First-principles data

| Crystal | Space group | System | Method | Calculated VBM–CBM gap [eV] | measured |
|---|---|---|---|---|---|
| orthorhombic Sc6Ru5 | Immm, no. 71 | - | hybrid DFT (HSE06) | 0.00 | - |
| orthorhombic Pb4SnSe5(100) slab | Immm, no. 71 | 8.6 Å film | hybrid DFT (HSE06) | 1.48 | - |
| Au2GeSb | R-3m | (11-20) surface, 4.0 Å film | hybrid DFT (HSE06) | 0.00 | - |
| MgAgPdAl2 | P-1 | - | AM05 | 0.00 | - |
| Nb2PdSi2 | P4/mbm | - | HISS | 0.00 | - |
| rhombohedral NaCd4P3(11-20) slab | R-3m, no. 166 | 10.8 Å film | sX-LDA | 0.38 | NaCd4P3 (R-3m): band gap 1.0 eV (nanostructure, diffuse reflectance) |
| BaSr4Ca | P4/mmm | (110) surface, 13.3 Å film | rev-vdW-DF2 | 0.00 | - |
| rhombohedral AcGaF6(11-20) slab | R-3m, no. 166 | 10.7 Å film | HISS | 9.57 | - |